Simulation summary

compound	symmetry	theory	result	measured
orthorhombic rhodium monogermanide	-	revPBE+D3	formation energy -0.6 eV per atom	formation enthalpy -110 kJ/mol (by direct synthesis calorimetry)
CePt2	Fd-3m	r2SCANh	volume 19 Å³ per atom	-